Q: What does DFT-PBEsol give for LaPt$_3$ (#221)?
A: The average volume per atom is 18.1 Å3/atom.
Experiment gives it a volume of 16.91 Å³/atom (diffraction).